Task: estimate the PET-OMAD-S (machine-learned potential) result for the Mg-Cd compound MgCd5 in P-62m (remark: doubtful: it relaxed to a cell whose proportions differ from the given one's by over 8%).
Answer: V/N 20.5 A^3/atom

Task: estimate the PBEsol result for the Ta-Rh-Al compound Ta2RhAl5 in P4/mmm (lattice fixed to that of W2RhAl5).
Answer: 300 K lattice-scattering resistivity in the basal plane 44.80 μΩ·cm, 300 K lattice-scattering resistivity along c 38.83 μΩ·cm, λ 0.510 and conduction-electron mean free path at 300 K 4.714 nm

Task: estimate the PBEsol result for W2VN3 in P-6m2 (on the lattice of Nb2VN3).
Answer: 300 K lattice-scattering resistivity along c 22.10 μΩ·cm, λ 0.784 and conduction-electron mean free path at 300 K 3.354 nm

Task: estimate the PBEsol result for the cadmium zinc sulfide CdZnS2 in P-4m2.
Answer: long-wavelength index of refraction (isotropic average) 2.505

Q: What does GLLB-SC give for rock-salt CaTe in Fm-3m?
A: The theoretical energy gap is 2.94 eV.
Experimentally, it has an optical gap of 4.1 eV.

Q: What does r²SCAN give for LaAuGe in P63mc (+1.6% uniaxial strain along [0001])?
A: The ΔE vs. the undeformed cell is 1.187 meV/atom and the uniaxial tensile stress (negative in compression) is 0.836 GPa.

Task: estimate the PBE+D3 result for red copper oxide in Pn-3m.
Answer: harmonic average of the effective mass of holes over crystal directions 0.329 m_e
Experiment gives Cu2O (Pn-3m) a hole mass of 0.56 m_e.

Task: estimate the SCAN result for the lead zinc sulfide PbZnS2 in P-4m2 (lattice fixed to that of CdZnS2).
Answer: CBM effective mass 0.43 m_e

Q: What does PBE give for wurtzite aluminium nitride in P63mc (under 3 GPa)?
A: The V/N is 10.5 A^3/atom.
In experiments on AlN (P63mc) at ambient pressure, the volume is 10.43 Å³/atom (diffraction).

Task: estimate the GFN1-xTB (tight binding) result for ZB indium monophosphide (under 4 GPa).
Answer: V/N 25.3 A^3/atom
When InP (F-43m) at ambient pressure is measured, the volume is 25.27 Å³/atom (diffraction).

Q: What does SevenNet-l3i5 (machine-learned potential) give for ZrVC2 in P4/mmm?
A: The C44 is 120.3 GPa, the ν_H is 0.229, the polycrystalline longitudinal sound velocity is 8.485 km/s, the transverse sound velocity v_t of the polycrystalline aggregate is 5.029 km/s and the Debye characteristic temperature from elastic data is 739.4 K.

Task: estimate the GW (G0W0@LDA) result for β-trilithium antimonide (+3.6% shear deformation between [001] and [110]).
Answer: theoretical energy gap 1.21 eV
In experiments on unstrained Li3Sb (β, Fm-3m), the band gap is 1.25 eV.